VO2(B) [C2/m], double counting: following, bands: r2scan, kelvin: 600, wavelength: 633
functional: r2SCAN+DMFT at 600 K with no U on the anions
PM-phase bandgap Eg in the DMFT calculation of optical spectra: 0.0 eV
DMFT reflectance at 633 nm: 15 %
optical absorption coefficient α at λ = 633 nm (DMFT): 15.4 per μm
conductivity spectral weight from 0 to 0.5 eV in DMFT, normalised to its band-theory value: 40 %
solar absorptivity of the planar metal surface from dynamical mean-field theory: 76 %
visible light transmittance of a 10 nm film (DMFT): 79 %
experimental value: VO2 (C2/m): band gap 0.6 eV (give or take 0.1, in a phase that strain holds, at an unstated temperature, by infrared spectroscopy and ellipsometry, on a twinned crystal)

Ca2CuNiN2 [P42/mnm], double counting: following, bands: r2scan, kelvin: 600, wavelength: 5000
functional: r2SCAN+DMFT at 600 K with no U on the anions
PM-phase bandgap Eg in the DMFT calculation of optical spectra: 0.0 eV
DMFT reflectance at 5000 nm: 76 %
optical absorption coefficient α at λ = 5000 nm (DMFT): 27.2 per μm
conductivity spectral weight from 0 to 0.5 eV in DMFT, normalised to its band-theory value: 91 %
α_sol (flat surface, DMFT): 68 %
visible light transmittance of a 10 nm metal film (DMFT): 60 %